Computed values

monoclinic Li2CrOCl5 [Cm, no. 8]
functional: PBEsol+SOC
largest spin moment on one atom: 1.013 μB
largest orbital moment on one atom, in size: 0.013 μB

FeSi-type RuSi [P213], -1% biaxial strain in the (111) plane
functional: DFT-PBEsol
energy relative to the unstrained cell: 3.926 meV/atom
mean in-plane stress, positive in tension: -4.891 GPa

triclinic AuInTeSe [P1, no. 1]
functional: PET-OMAD-S (machine-learned potential)
shear modulus (Hill average): 11.30 GPa
Young's modulus (Hill average): 29.53 GPa
highest zone-centre vibration of the computed cell: 219.2 cm⁻¹
energy of mixing from AuInTe2 and AuInSe2 in the P1 structure: 7.264 meV/atom
Poisson's ratio (Hill average): 0.307
longitudinal speed of sound in a polycrystal: 2.281 km/s

LaInTe2 [R3m], -2% uniaxial strain along [11-20]
functional: vdW-DF
calculated band gap: 0.97 eV

Ba2HfTaO6 [Fm-3m]
functional: DFT-PBEsol
phonon-limited resistivity at 300 K: 15.5 μΩ cm

tetragonal titanium ruthenium silicide TiRu5Si4 [P4/mmm, no. 123]
functional: WC
density of states within about 0.2 eV of the Fermi level: 0.211 states/eV per atom

orthorhombic Mg-Zn-Al compound MgZnAl [Cmcm, no. 63]
functional: r2SCAN+D3(BJ)
density of states within about 0.2 eV of the Fermi level: 0.316 states/eV per atom

LaIrSb [P63/mmc]
functional: DFT-PBEsol
volume: 24.0 Å³/atom

hexagonal titanium oxide TiO [P-62m, no. 189], biaxial ε_∥ = +3%, (0001) plane
functional: rSCAN
density of states within about 0.2 eV of the Fermi level: 0.129 states/eV per atom
energy relative to the unstrained cell: 24.75 meV/atom
mean in-plane stress, positive in tension: 13.01 GPa

SrCaNBr [R3m]
functional: PET-MAD-S 1.6 (machine-learned potential)
volume: 22.5 Å³/atom

tetragonal Rb2PoI6 [I4/m, no. 87]
functional: SG4
volume: 44.0 Å³/atom

tetragonal yttrium lutetium indium oxide Y2LuInO [P4/mmm, no. 123]
functional: SevenNet-l3i5 (machine-learned potential)
lowest optical phonon at the zone centre (negative if imaginary): 58.45 cm⁻¹

KLi2F3 [Immm]
functional: PET-MAD-S 1.6+D3(BJ) (machine-learned potential)
bulk modulus: 56 GPa

LaAuGa2 [R-3m], +1.5% biaxial strain in the (0001) plane
functional: DFT-r2SCAN
remark: without LO-TO splitting
top optical phonon: 166 cm-1

rhombohedral LaFeO3, under uniaxial strain of -3% in the [0001] direction
functional: DFT-PBEsol
net moment: 0.57 μB/atom
lab value: unstrained LaFeO3 (orthorhombic perovskite, Pnma): saturation moment per atom = 0.0088 μB (single crystal, in a saturating field, weak ferromagnetic moment of canted antiferromagnet, bulk)

tetragonal Mg-Nb-Ir compound MgNb2Ir3 [P4/mmm, no. 123]
functional: BEEF-vdW
volume: 16.0 Å³/atom

hexagonal vanadium telluride VTe2 [P63mc, no. 186]
functional: HSE06+D3(BJ)
remark: doubtful; without LO-TO splitting
top optical phonon: 268 cm-1

monoclinic rubidium thallium indium bromide RbTl2InBr4 [P2/m, no. 10]
functional: DFT-PBEsol
energy of formation: -1.08 eV/atom

tetragonal Ag-Ir-Cu compound AgIrCu [P4/nmm, no. 129]
functional: DFT-PBEsol
phonon-limited resistivity at 300 K: 16.7 μΩ cm

hexagonal sodium silver telluride NaAgTe [P63/mmc, no. 194]
functional: DFT-PBEsol
calculated smallest direct gap: 0.209 eV

trigonal V-Mo-Co compound VMo2Co9 [P-3m1, no. 164]
functional: PBEsol+SOC
density of states within about 0.4 eV of the Fermi level: 0.978 states/eV per atom

trigonal CdZn2Se2Te [P3m1, no. 156]
functional: DFT-PBEsol
bulk modulus: 53 GPa

triclinic bismuth oxide Bi4O7 [P-1, no. 2]
functional: DFT-HSE06
calculated smallest direct gap: 2.388 eV
lab value: band gap = 1.89 eV (optical gap quoted from earlier work)

trigonal Fe-Zn compound Fe2Zn3 [P-3m1, no. 164]
functional: DFT-HSE06
lowest optical phonon at the zone centre (negative if imaginary): 26.07 cm⁻¹

BaRhAg2 [R3m]
functional: HSE12s+SOC
calculated band gap: 0.00 eV

In4GaAs5 [Imm2]
functional: DFT-PBEsol
elastic Debye temperature: 252.3 K

Heusler VRu2Si
functional: DFT-HSE06
remark: not the ground state
lowest optical phonon at the zone centre (negative if imaginary): 242.0 cm⁻¹

cubic lithium gallium carbide LiGaC [F-43m, no. 216]
functional: WC
lowest optical phonon at the zone centre (negative if imaginary): 446.4 cm⁻¹

orthorhombic niobium boride Nb3B4 [Immm, no. 71], biaxial ε_∥ = -0.8%, (100) plane
functional: MACE-MPA-0 (machine-learned potential)
volume: 10.5 Å³/atom
lab value: unstrained Nb3B4 (Immm): volume = 10.97 Å³/atom (diffraction)

trigonal In4Ga2P3As3 [P3m1, no. 156], under 4 GPa pressure
functional: DFT-HSE06
change in volume: -5.166 %

orthorhombic calcium gold arsenide CaAuAs [Cmc21, no. 36]
functional: rev-vdW-DF2
volume: 22.4 Å³/atom

trigonal calcium tin fluoride CaSnF6 [P312, no. 149], under 16 GPa pressure
functional: QSGW
calculated band gap: 11.85 eV